First-principles data

When In3GaS3Se3 (space group R3, #146) is calculated with SevenNet-l3i5 (machine-learned potential) (remark: without LO-TO splitting), the maximum zone-center phonon frequency (no LO-TO splitting) is 261 cm-1. We ran r²SCAN on CuIr3 (space group Cmmm, #65) (+1.2% [100] uniaxial strain) (remark: without LO-TO splitting) and found that its maximum zone-center phonon frequency (no LO-TO splitting) is 212 cm-1. When YZrCu2Sn2 (space group P-6m2) is calculated with r²SCAN (remark: without LO-TO splitting), the maximum zone-center phonon frequency (no LO-TO splitting) is 215 cm-1. When MgTlO6I (space group P312, #149) (at p = 16 GPa) is calculated with HSE (remark: without LO-TO splitting), the maximum zone-center phonon frequency (no LO-TO splitting) is 818 cm-1. When NiCu2Al (space group F-43m) (on the lattice of PtCu2Al) is calculated with GGA-PBEsol (remark: without LO-TO splitting), the maximum zone-center phonon frequency (no LO-TO splitting) is 254 cm-1. We ran GGA-PBEsol on WAg2Cu (space group P4/mmm) (remark: without LO-TO splitting) and found that its maximum zone-center phonon frequency (no LO-TO splitting) is 205 cm-1. When BaLu2Se3 (space group P-3m1, #164) is calculated with MACE-MPA-0 (machine-learned potential) (remark: without LO-TO splitting), the maximum zone-center phonon frequency (no LO-TO splitting) is 174 cm-1. When rock-salt SrO (space group Fm-3m, #225) (-2.4% [111] uniaxial strain) is calculated with GGA-PBEsol (remark: without LO-TO splitting), the maximum zone-center phonon frequency (no LO-TO splitting) is 214 cm-1. Measurements on unstrained SrO (Fm-3m) find a highest zone-centre phonon of 224 cm⁻¹. When Cd2Sn2As2BiSb (space group C2, #5) (at p = 1 GPa) is calculated with GGA-PBEsol (remark: without LO-TO splitting), the maximum zone-center phonon frequency (no LO-TO splitting) is 207 cm-1. We ran PET-OMat-S (machine-learned potential) on Sc4SiSeS2 (space group P2/m) (remark: without LO-TO splitting) and found that its maximum zone-center phonon frequency (no LO-TO splitting) is 359 cm-1. When BaPdHgIn (space group R3m, #160) is calculated with HSEsol (remark: without LO-TO splitting), the maximum zone-center phonon frequency (no LO-TO splitting) is 144 cm-1. We ran PET-OMAD-S (machine-learned potential) on W2MoPt (space group P4/mmm, #123) (remark: without LO-TO splitting) and found that its maximum zone-center phonon frequency (no LO-TO splitting) is 213 cm-1. When RbLiHgF6 (space group P312, #149) is calculated with HSEsol (remark: without LO-TO splitting), the maximum zone-center phonon frequency (no LO-TO splitting) is 485 cm-1. When Y2ZnIn (space group P4/mmm, #123) (+1.2% [001] uniaxial strain) is calculated with GGA-PBEsol (remark: without LO-TO splitting), the maximum zone-center phonon frequency (no LO-TO splitting) is 152 cm-1. When Sr4Sb2O (space group I4mm, #107) (-2% [001] uniaxial strain) is calculated with GGA-PBEsol (remark: without LO-TO splitting), the maximum zone-center phonon frequency (no LO-TO splitting) is 293 cm-1. We ran MACE-MPA-0+D3(BJ) (machine-learned potential) on Sc2SiGeSe6 (space group R3, #146) (biaxial ε∥ = -4.5%, (0001) plane) (remark: without LO-TO splitting) and found that its maximum zone-center phonon frequency (no LO-TO splitting) is 443 cm-1.